Computed values

crystal & symmetry & system & theory & result & lab value \\
\hline
CuAu-ordered copper indium sulfide & P-4m2, tetragonal & gallium incorporated on the indium sublattice, 1 in 8 & PBE0 & calculated max. energy gap near EF 1.943 eV; calculated occupied-unoccupied gap 1.943 eV & undoped CuInS2 (chalcopyrite, I-42d): band gap = 1.53 eV (single crystal, 300 K, spectroscopic ellipsometry) \\
post-perovskite magnesium metasilicate & - & bismuth incorporated on the silicon sublattice, 8.33% Bi & HSE & calculated max. energy gap near EF 2.784 eV; calculated occupied-unoccupied gap 1.159 eV; total spin moment ms of the cell 1 Bohr magnetons; highest spin moment of any atom 0.243 Bohr magnetons & undoped MgSiO3 (enstatite, Pbca): band gap = 8.8 eV (300 K, normal-incidence specular reflectance) \\
chalcopyrite cadmium germanium phosphide & - & - & GGA-PBEsol & calculated max. energy gap near EF 0.817 eV; calculated occupied-unoccupied gap 0.817 eV & band gap = 1.8 eV (0 K) \\
alpha-nickel molybdate & C2/m, monoclinic & iron incorporated on the nickel sublattice (site 2 of 2), 1 in 4 & OFR2 & calculated max. energy gap near EF 0.785 eV; calculated occupied-unoccupied gap 0.237 eV & undoped NiMoO4 (C2/m): band gap = 2.0 eV \\
monoclinic AgBaInP2 & C2/m, monoclinic & - & HSE & calculated max. energy gap near EF 0.647 eV; calculated occupied-unoccupied gap 0.647 eV & - \\
Rb2PdI2Br4 & I4/mmm & neutral I-on-Br antisite, 36-atom cell & HSE & calculated max. energy gap near EF 1.198 eV; calculated occupied-unoccupied gap 1.198 eV & - \\
rhombohedral germanium telluride & - & cadmium incorporated on the germanium sublattice, 1 in 16 & GGA-PBEsol & calculated max. energy gap near EF 0.315 eV; calculated occupied-unoccupied gap 0.315 eV & undoped GeTe (distorted rock salt, R3m): band gap = 0.6 eV \\
trigonal Pb5S5SnTe & P3m1, trigonal & bismuth incorporated on the tin sublattice, 1 in 4 & r²SCAN & calculated max. energy gap near EF 0.334 eV; calculated occupied-unoccupied gap 0.000 eV & - \\